We ran PBEsol+D3(BJ) on C3H6N10O3 in P1 (at 2 GPa) and found that its hole effective mass (harmonic mean over directions) is 1.760 m0.
When Ni5BiIn9 in P31m is calculated with r2SCAN+rVV10, the density of states N(E) averaged over approximately E_F ± 0.4 eV is 0.411 states/eV per atom.
We ran hybrid DFT (HSE06) on ZnIn2GeO6 in R3 and found that its theoretical E_g (direct) is 3.362 eV.
When Cs2KSnOF5 in I4mm (-2.4% [110] uniaxial strain, lateral dimensions fixed) is calculated with HSE12, the theoretical E_g (direct) is 5.280 eV.
We ran DFT (r2SCAN) on ScWCo in Imma (remark: doubtful: it includes the strain energy of another functional's geometry) and found that its ΔH_f is -0.02 eV/atom.
When YbMn2Ge2 in I4/mmm (+1.6% biaxial strain in (001), no Poisson relaxation) is calculated with DFT (PBEsol) (remark: not the ground state; 4f moments left out), the magnetic moment is 0.82 μB/atom.
When HfTiSe4 in P-1 is calculated with r2SCAN+D3(BJ), the cell length a is 3.652 Å, the length of lattice vector b is 6.325 Å, the unit-cell parameter c is 12.77 Å, the mass density is 6.370 g cm⁻³ and the mean nearest-neighbour (NN) spacing is 2.583 Å.
When LaWO4 in C2/c is calculated with DFT (r2SCAN), the mass density is 7.851 g cm⁻³, the mean nearest-neighbour (NN) spacing is 1.993 Å, the cell length a is 6.995 Å, the length of lattice vector b is 11.62 Å, the unit-cell parameter c is 5.122 Å and the lattice angle β of the conventional cell is 128.2 degrees.
When SrSnO3 in Imma (at 10 GPa) is calculated with WC, the cell volume per atom is 12.8 Å3/atom. As measured, SrSnO3 (Pnma) at ambient pressure has a volume of 13.07 Å³/atom (diffraction).
We ran MACE-MPA-0 (machine-learned potential) on ZrHfMoN3 in I4mm and found that its lowest zone-centre optic mode frequency (negative when imaginary) is 83.98 1/cm.
When C2H2N2S2 in Pbca is calculated with r2SCAN+D3(BJ), the cell volume per atom is 14.0 Å3/atom. Experiment gives C2H2N2S2 (Pbca) a volume of 14.53 Å³/atom (296 K, diffraction).
When Ti6CoAg in I4/mmm is calculated with DFT (r2SCAN), the cell volume per atom is 16.0 Å3/atom.
We ran DFT (r2SCAN) on a 2D sheet of Sn3S4Se2 (biaxially strained in plane by +0.75%) and found that its hole effective mass (harmonic mean over directions) is 0.432 m0, its ΔE vs. the undeformed cell is 1.211 meV per atom and its avg. in-plane σ_2D (tension > 0) is 0.676 N/m.
We ran DFT (PBEsol) on CoNi3Pt4 in I4/mmm and found that its density of states N(E) averaged over approximately E_F ± 0.2 eV is 1.404 states/eV per atom, its spin polarization near the Fermi level is -55.94 % and its maximum site-projected spin moment is 1.904 μB.
When C4H5N3O5 in P-1 (at 1 GPa) is calculated with HSE06+D3(BJ), the theoretical VBM–CBM gap is 3.56 eV.
We ran hybrid DFT (HSE06) on Ga2PtNiN in P4/mmm (at 10 GPa) and found that its elastic stiffness coefficient c33 is 465.5 GPa, its elastic stiffness coefficient c44 is 14.04 GPa and its Poisson's ratio (Voigt–Reuss–Hill average) is 0.428.
We ran r2SCANh on HfGeO4 in Cmmm (-3.6% biaxial strain in the (100) plane) and found that its theoretical E_g (direct) is 3.341 eV and its median energy of optical transitions is 12.03 eV.
We ran DFT (PBEsol) on BaPtBiO6 in P312 (remark: doubtful: the average over energy may be far from the value at the Fermi level itself, and can even change the other way) and found that its density of states N(E) averaged over approximately E_F ± 0.4 eV is 0.604 states/eV per atom.
We ran hybrid DFT (HSE06) on Pb3SnHg2Te6 in P3m1 (remark: doubtful: it includes the strain energy of another functional's geometry) and found that its ΔH_f is -0.27 eV/atom.
We ran PBEsol+DMFT on TaCoSe5 in Cmcm and found that its highest long-lived on-site d-electron moment in the paramagnetic (PM) phase is 0.255 μB, its max. instantaneous d moment is 1.377 μB and its quasi-particle mass in units of the bare band mass is 1.176.
We ran DFT (r2SCAN) on CsKCu2C4 in P4/mmm and found that its cell volume per atom is 25.9 Å3/atom.
When ZnTe in P6_3/mmc is calculated with r2SCAN+SOC, the density of states N(E) averaged over approximately E_F ± 0.2 eV is 0.248 states/eV per atom.
When BiTaO4 in P2/c is calculated with DFT (r2SCAN), the average of the 6 shortest interatomic distances from the Bi site is 2.374 Å.
We ran DFT (r2SCAN) on TiCo4Ge3 in I4/mmm (+2.4% biaxial strain in the (001) plane) and found that its density of states N(E) averaged over approximately E_F ± 0.2 eV is 0.220 states/eV per atom, its spin polarization near the Fermi level is 69.40 % and its maximum site-projected spin moment is 1.074 μB.